[DFT-PBEsol] Si4 Ti2 V1 Zr1 (space group Pmmm), at 5 GPa: V/N = 14 Å3/atom
[revTPSS] Al4 Ni1 Pt1 Ru2 (space group R-3m): DOS within ~0.2 eV of EF = 0.365 states/eV per atom
[DFT (r2SCAN)] As4 Cd3 Nb2 (space group P-43m): calculated energy band gap = 0.0 eV
[PET-MAD-S 1.6+D3(BJ) (machine-learned potential)] In1 Te1 (space group C2/m), on the lattice of InSe (remark: without LO-TO splitting): highest-frequency Γ mode without LO–TO splitting = 237 cm⁻¹
[PET-OMat-S (machine-learned potential)] Cr1 Mn1 Te2 (space group Pnnm): Voigt–Reuss–Hill shear modulus = 18.19 GPa, Young's modulus E in the Hill approximation = 47.64 GPa, Hill-averaged Poisson ratio = 0.309, polycrystalline longitudinal sound velocity = 3.195 km/s, transverse wave speed cT in a polycrystalline solid = 1.679 km/s, θD^el = 195.7 K
[revTPSS] O4 Si1 W1 (space group Cmmm): DOS within ~0.2 eV of EF = 0.217 states/eV per atom
[PBE+U] N2 O1 Ti2 (space group Imm2), on the lattice of Ge2N2O: me* = 0.57 m0
[DFT-PBE] Na2MoO4 (space group Fd-3m), +1.5% biaxial strain in the (111) plane: length of lattice vector a = 9.275 Å, ρ = 3.430 g/cc, avg. NN distance rNN = 1.972 Å, smallest first-neighbour distance of sodium = 2.420 Å, maximum first-shell bond length around sodium = 2.463 Å, lattice strain Δd/d0 of the (111) planes = -1.126 %; vs experiment: unstrained Na2MoO4 (cubic, H1_1 type, Fd-3m): density 3.6 g/cm³; unstrained Na2MoO4 (spinel, Fd-3m): a = 9.108 Å (298 K)
[DFT-PBE] MgZn5O6 (space group Cm), +1.6% biaxial strain in the (001) plane: length of lattice vector a = 17.34 Å, lattice parameter b = 3.347 Å, lattice parameter c = 5.199 Å, ρ = 4.924 g/cc, avg. NN distance rNN = 2.011 Å, smallest first-neighbour distance of zinc = 2.014 Å
[DFT-PBE] Ca1 O6 Zn5 (space group Cm): mean bond length between the Ca site and its 4 nearest neighbours = 2.200 Å
[HSE06@PBE] Ba2 La1 O6 Ta1 (space group C2/m): calculated minimum direct band gap = 5.507 eV
[PBEsol+D3(BJ)] O2 Si1 (space group Cc), +1% uniaxial strain along [010]: V/N = 13 Å3/atom; vs experiment: unstrained O2 Si1 (Cc): volume 14.74 Å³/atom (diffraction)
[SevenNet-l3i5+D3(BJ) (machine-learned potential)] Ba1 O6 Sr1 Te2 (space group Pm), +1% biaxial strain in the (001) plane: V/N = 18 Å3/atom
[DFT-PBEsol] Ba1 Hf2 O6 Pb1 (space group Amm2) (remark: doubtful): mh* (harmonic average over directions) = 1.597 m0
[DFT (LDA)] In1 N4 Sc2 Y1 (space group I-4m2), -0.8% uniaxial strain along [110]: calculated energy band gap = 0.6 eV
[DFT-PBEsol] La2 Mn2 O3 Se2 (space group I4/mmm), no spin: DOS within ~0.2 eV of EF = 0.850 states/eV per atom, E − EFM (FM-initialized reference) = 617.8 meV per Mn atom